Simulation summary

When sodium ferrite (#12) ((001) in-plane biaxial strain of -2%) is calculated with PBEsol, the net magnetic moment μ is 0.00 μB/atom. When unstrained NaFeO2 (R-3m) is measured, the saturation moment per atom is 1.25 μB (in a saturating field, pulsed-field magnetization to 25 T).